formula, space group, case, method, cell volume per atom [Å3/atom], measured
orthorhombic Ni3InSn2, Cmmm, -, r2SCAN, 17.0, -
VHf2NbC4, Cmmm, -, HSE12s, 11.1, -
CsNaPdH2, I4mm, -0.75% biaxial strain in the (001) plane, LDA, 19.9, -
orthorhombic InAl4As4Sb, Imm2, -, PBEsol, 25.0, -
rhombohedral PbSb2S4, R-3m, -, r²SCAN+rVV10, 24.8, -
Ca2CdO3, Immm, -, PBEsol, 14.1, -
hexagonal TiAl, P-6m2, -, PET-OMAD-S (machine-learned potential), 16.0, -
Ba2ZnAl, P4/mmm, -, PBEsol, 32.7, -
cubic ScRhNiZn, F-43m, -, HSE06, 14.2, -
ζ′-Au5Sn, -, -, HISS, 18.3, volume 17.88 Å³/atom (diffraction)
rock-salt NaBr, -, -, PET-MAD-S 1.6 (machine-learned potential), 26.3, volume 26.64 Å³/atom (diffraction)
trigonal Be5CdTe6, P31m, -, rMS-RPBEl, 24.7, -